First-principles data

VWB4 in P63mc (no spin) was studied in DFT-PBE, where its bulk modulus equals 293 GPa.

Within DFT-r2SCAN, rhombohedral BiCsS2 in R-3m, #166 is found to have a volume of 31 Å³ per atom.

cubic Mn3Si in Pm-3n, #223 was studied in DFT-r2SCAN, where its density equals 6.28 g/cm³, its cohesive energy equals 3.76 eV/atom and its states at Fermi level equals 0.64 per eV per atom. Measurements on Mn3Si (cubic, Fm-3m) find a density of 6.6 g/cm³ (theoretical density).

MnRe2O8 in C2/m was studied in r²SCAN+rVV10, where its density equals 5.82 g/cm³, its energy above competing phases equals 14 meV/atom and its cohesive energy equals 5.68 eV/atom. Measurements on MnRe2O8 (phase not stated) find a density of 5.12 g/cm³.

tetragonal ZnPtRhMn in P4mm, #99 was studied in DFT-PBEsol, where its density equals 12.79 g/cm³ and its states at Fermi level equals 0.30 per eV per atom.

hexagonal Ga2Co3Y in P6/mmm, #191 was studied in DFT-r2SCAN, where its volume equals 15 Å³ per atom. When Ga2Co3Y (P6/mmm) is measured, the volume is 15.18 Å³/atom (diffraction).

Within DFT-PBE, Ni3Zn2Al in P4/mmm is found to have a net moment of 0.0 μB per atom.

Within DFT-r2SCAN, tetragonal SnNa in I41/amd, #141 is found to have a density of 4.49 g/cm³, an energy above competing phases of 89 meV/atom, a cohesive energy of 2.34 eV/atom and a states at Fermi level of 0.30 per eV per atom.